NbOI2 [C2, No. 5] / PBE / energy of formation -1.31 eV per atom
chalcocyanite (CuSO4) / r2SCANh / largest atomic moment 0.77 μB / magnetisation 0.00 T / lead of parallel spins over the best other order -8 meV per magnetic atom [lab value: ordered moment 0.8 μB (CuSO4 type, for Cu, neutron diffraction)]
rock-salt SnS [Fm-3m, No. 225] / r2SCAN+rVV10 / shear modulus 34 GPa / Young's modulus 86 GPa [lab value: SnS (Pnma): shear modulus 23.11 GPa (polycrystal, 97% dense, ultrasonic speeds), Young's modulus 39.6 GPa (ultrasonic pulse echo)]
rock-salt ScSb [Fm-3m, No. 225] / r2SCAN+rVV10 / net moment 0.00 μB per atom
LiTh2Co3 [P63/mmc], no spin / r2SCAN / volume 16.1 Å³ per atom
Li2CuTaSe4 [P-42m, No. 111] / HSE06 with spin-orbit coupling / theoretical band gap 2.83 eV
YRhPb [P-62m, No. 189] / r2SCAN / net moment 0.00 μB per atom
OsSbSe [P2_1/c, No. 14] / r2SCAN+rVV10 / volume 20.0 Å³ per atom